Within DFT (PBE), B20 ruthenium monosilicide is found to have a mass density of 8.058 g/cm³, an average nearest-neighbour interatomic distance of 2.400 Å, a unit-cell parameter a of 4.739 Å and a mean distance between the ruthenium site and the 13 closest atoms of 2.711 Å. As measured, it has a density of 8.3 g/cm³ (cubic, T^4) and a = 4.703 Å (FeSi type).
γ-vanadium dihydride was studied in DFT (PBE), where its mass density equals 4.717 g/cm³, its average nearest-neighbour interatomic distance equals 1.823 Å, its unit-cell parameter a equals 4.209 Å and its mean distance between the vanadium site and the 8 closest atoms equals 1.823 Å. In experiments on it, the density is 4.51 g/cm³ and a = 4.271 Å (diffraction).
Within DFT (PBE), CuSnAlAs2 [Pmmm, orthorhombic] is found to have a mass density of 5.045 g/cm³, an average nearest-neighbour interatomic distance of 2.634 Å, a unit-cell parameter a of 3.727 Å, a b-axis length of 4.313 Å, a unit cell dimension c of 7.354 Å and a mean distance between the tin site and the 8 closest atoms of 2.879 Å.
WTiCV [R3m] was studied in DFT (PBE), where its mass density equals 9.277 g/cm³, its average nearest-neighbour interatomic distance equals 2.287 Å, its unit-cell parameter a equals 2.951 Å, its unit cell dimension c equals 20.98 Å and its mean distance between the vanadium site and the 12 closest atoms equals 2.886 Å.
Within DFT (PBE), cubic perovskite strontium zirconium trioxide is found to have a mass density of 5.178 g/cm³, an average nearest-neighbour interatomic distance of 2.260 Å, a unit-cell parameter a of 4.174 Å and a mean distance between the zirconium site and the 6 closest atoms of 2.087 Å. Experiment gives SrZrO3 (Pm-3m) a density of 5.48 g/cm³ (cubic, theoretical density) and a = 4.154 Å (cubic perovskite).
TiPt2S3Se3 [P3m1] was studied in rev-vdW-DF2, where its mass density equals 7.126 g/cm³, its average nearest-neighbour interatomic distance equals 2.473 Å, its unit-cell parameter a equals 3.595 Å, its unit cell dimension c equals 16.05 Å and its mean distance between the titanium site and the 6 closest atoms equals 2.572 Å.
B3Nb3N8 [P-6] was studied in DFT (PBEsol), where its mass density equals 4.550 g/cm³, its average nearest-neighbour interatomic distance equals 1.680 Å, its unit-cell parameter a equals 7.618 Å, its unit cell dimension c equals 3.073 Å and its mean distance between the niobium site and the 4 closest atoms equals 1.919 Å.
beta-indium sesquiselenide [R-3m, rhombohedral] was studied in r2SCAN+D3(BJ), where its mass density equals 6.089 g/cm³, its average nearest-neighbour interatomic distance equals 2.704 Å, its unit-cell parameter a equals 3.960 Å, its unit cell dimension c equals 28.10 Å and its average distance from the Se site to the atoms in its nearest-neighbour shell equals 2.794 Å. When it is measured, a = 4.025, c = 28.762 Å (α (rhombohedral, R)). When In2Se3 (orthorhombic) is measured, the density is 5.67 g/cm³.
Sr2TiRuO6 [P4/mmm] was studied in DFT (PBEsol), where its mass density equals 5.921 g/cm³, its average nearest-neighbour interatomic distance equals 2.093 Å, its unit-cell parameter a equals 3.874 Å, its unit cell dimension c equals 7.853 Å and its mean distance between the strontium site and the 12 closest atoms equals 2.752 Å.
Within r2SCAN meta-GGA, MgCo2O4 (magnesium cobaltite) [Pmmn, orthorhombic] is found to have a mass density of 5.162 g/cm³, an average nearest-neighbour interatomic distance of 1.909 Å, a unit-cell parameter a of 5.551 Å, a b-axis length of 9.930 Å, a unit cell dimension c of 4.813 Å and a mean distance between the magnesium site and the 6 closest atoms of 2.140 Å.
Within DFT (PBEsol), Nb2O5 (diniobium pentoxide) [P2/m, monoclinic] is found to have a mass density of 4.601 g/cm³, an average nearest-neighbour interatomic distance of 1.918 Å, a unit-cell parameter a of 3.830 Å, a b-axis length of 3.844 Å, a unit cell dimension c of 6.748 Å and an angle between the a and c axes of the conventional cell of 105.1 °. In the lab, Nb2O5 (P2/m) shows a density of 4.55 g/cm³ (H-Nb2O5) and a = 21.08, b = 3.83, c = 19.33 Å (298 K, powder X-ray diffraction, on the paper's own axes).
W2Ti2S7Se [Cm, monoclinic] was studied in PBE+D3(BJ), where its mass density equals 5.851 g/cm³, its average nearest-neighbour interatomic distance equals 2.413 Å, its unit-cell parameter a equals 24.60 Å, its b-axis length equals 3.216 Å, its unit cell dimension c equals 5.652 Å and its angle between the a and c axes of the conventional cell equals 103.2 °.
BaPbF2Cl2 [R-3m, rhombohedral] was studied in DFT (PBE), where its mass density equals 4.665 g/cm³, its average nearest-neighbour interatomic distance equals 2.838 Å, its unit-cell parameter a equals 4.433 Å, its unit cell dimension c equals 28.46 Å and its mean distance between the lead site and the 6 closest atoms equals 2.672 Å.
BaCaC2O6 [R-3m] was studied in DFT (PBEsol), where its mass density equals 3.561 g/cm³, its average nearest-neighbour interatomic distance equals 1.560 Å, its unit-cell parameter a equals 5.208 Å, its unit cell dimension c equals 17.71 Å and its mean distance between the calcium site and the 6 closest atoms equals 2.280 Å. In experiments on BaCaC2O6 (barytocalcite, P21/m), the density is 3.71 g/cm³.
Lu3Sc5Se [P-62m, hexagonal] was studied in r2SCAN meta-GGA, where its mass density equals 6.177 g/cm³, its average nearest-neighbour interatomic distance equals 3.017 Å, its unit-cell parameter a equals 8.455 Å, its unit cell dimension c equals 3.598 Å and its mean distance between the selenium site and the 11 closest atoms equals 3.113 Å.
MnCd3 [P4/mmm, tetragonal] was studied in DFT (PBE), where its mass density equals 8.198 g/cm³, its average nearest-neighbour interatomic distance equals 2.998 Å, its unit-cell parameter a equals 4.438 Å, its unit cell dimension c equals 4.033 Å and its mean distance between the cadmium site and the 12 closest atoms equals 3.045 Å.
Al5GaP6 [P31m, trigonal] was studied in DFT (PBE), where its mass density equals 2.587 g/cm³, its average nearest-neighbour interatomic distance equals 2.382 Å, its unit-cell parameter a equals 6.732 Å, its unit cell dimension c equals 6.386 Å and its mean distance between the phosphorus site and the 4 closest atoms equals 2.385 Å.
Within DFT (PBEsol), Si5Sn [R32, rhombohedral] is found to have a mass density of 4.139 g/cm³, an average nearest-neighbour interatomic distance of 2.611 Å, a unit-cell parameter a of 5.974 Å, a unit cell dimension c of 10.09 Å and a mean distance between the silicon site and the 12 closest atoms of 2.997 Å.
Ga2CS [R3m, rhombohedral] was studied in DFT (PBEsol) (remark: doubtful), where its mass density equals 4.803 g/cm³, its average nearest-neighbour interatomic distance equals 2.061 Å, its unit-cell parameter a equals 3.468 Å and its average distance from the Ga site to the atoms in its nearest-neighbour shell equals 2.010 Å.
LuGa2AlSe6 [R3, rhombohedral] was studied in DFT (PBE), where its mass density equals 5.769 g/cm³, its average nearest-neighbour interatomic distance equals 2.567 Å, its unit-cell parameter a equals 6.697 Å, its unit cell dimension c equals 18.12 Å and its average distance from the Se site to the atoms in its nearest-neighbour shell equals 2.663 Å.
ZnGeN2 (zinc germanium dinitride) [P2_1/c, monoclinic] was studied in DFT (PBEsol), where its mass density equals 5.779 g/cm³, its average nearest-neighbour interatomic distance equals 1.890 Å, its unit-cell parameter a equals 5.475 Å, its b-axis length equals 6.372 Å, its unit cell dimension c equals 5.471 Å and its angle between the a and c axes of the conventional cell equals 91.15 °.
Within r2SCAN meta-GGA, ScLuO3 [R3c, rhombohedral] is found to have a mass density of 7.039 g/cm³ and an average nearest-neighbour interatomic distance of 2.094 Å.
Within DFT (PBE), Fe5ZnO8 [F-43m, cubic] (-1.2% uniaxial strain along [110]) is found to have a mass density of 5.199 g/cm³, an average nearest-neighbour interatomic distance of 1.960 Å, a shortest center-to-vertex distance in the Zn coordination polyhedron of 1.963 Å, a maximum distance from Zn to its first-shell neighbors of 1.965 Å and a mean lateral strain ε_lat of 0.406 %.
Within rev-vdW-DF2, Hg2SSe [Amm2, orthorhombic] is found to have a mass density of 8.933 g/cm³, an average nearest-neighbour interatomic distance of 2.709 Å, a unit-cell parameter a of 3.843 Å, a b-axis length of 3.758 Å, a unit cell dimension c of 13.18 Å and an average distance from the Hg site to the atoms in its nearest-neighbour shell of 2.826 Å.
Ge2Sc2S5 [P-3m1] was studied in rev-vdW-DF2, where its mass density equals 3.530 g/cm³, its average nearest-neighbour interatomic distance equals 2.598 Å, its unit-cell parameter a equals 3.762 Å, its unit cell dimension c equals 15.18 Å and its mean distance between the scandium site and the 3 closest atoms equals 2.480 Å.
Cd2Zn2Se2TeS [P3m1, trigonal] was studied in DFT (PBEsol), where its mass density equals 5.446 g/cm³, its average nearest-neighbour interatomic distance equals 2.489 Å, its unit-cell parameter a equals 4.147 Å, its unit cell dimension c equals 13.78 Å and its mean distance between the cadmium site and the 4 closest atoms equals 2.628 Å.
Within DFT (PBEsol), MnPt4Ni3 [P4mm, tetragonal] is found to have a mass density of 16.03 g/cm³, an average nearest-neighbour interatomic distance of 2.572 Å, a unit-cell parameter a of 3.764 Å, a unit cell dimension c of 7.397 Å and a mean distance between the manganese site and the 12 closest atoms of 2.654 Å.
Within r2SCAN meta-GGA, galena (lead monosulfide) [Fm-3m, cubic] (+0.8% uniaxial strain along [001]) is found to have a mass density of 7.432 g/cm³, an average nearest-neighbour interatomic distance of 2.981 Å, a shortest center-to-vertex distance in the Pb coordination polyhedron of 2.981 Å, a maximum distance from Pb to its first-shell neighbors of 3.008 Å and a mean lateral strain ε_lat of -0.088 %. In experiments on unstrained PbS (cubic, Fm-3m), the density is 7.5 g/cm³ (299 K).
Hg2SnF6 [P-31m] was studied in DFT (PBE), where its mass density equals 6.602 g/cm³, its average nearest-neighbour interatomic distance equals 2.366 Å, its unit-cell parameter a equals 6.061 Å, its unit cell dimension c equals 5.012 Å and its mean distance between the mercury site and the 6 closest atoms equals 2.364 Å.
Within DFT (PBEsol), MgHg2ZnSe4 [P-4m2, tetragonal] is found to have a mass density of 6.319 g/cm³ and an average nearest-neighbour interatomic distance of 2.551 Å.
Within rVV10, 1T-vanadium(IV) sulfide is found to have a mass density of 3.605 g/cm³, an average nearest-neighbour interatomic distance of 2.374 Å, a unit-cell parameter a of 3.244 Å, a unit cell dimension c of 5.817 Å and a mean distance between the vanadium site and the 6 closest atoms of 2.374 Å. As measured, it has a = 3.29, c = 5.66 Å (octahedral, metal-rich sample).
B1 barium monosulfide (+0.5% biaxial strain in the (001) plane) was studied in DFT (PBEsol), where its mass density equals 4.333 g/cm³, its average nearest-neighbour interatomic distance equals 3.176 Å, its shortest center-to-vertex distance in the S coordination polyhedron equals 3.176 Å, its maximum distance from S to its first-shell neighbors equals 3.197 Å and its strain component in the direction normal to (001) equals -0.158 %. Experimentally, unstrained BaS (Fm-3m) has a density of 4.25 g/cm³ (given as specific gravity).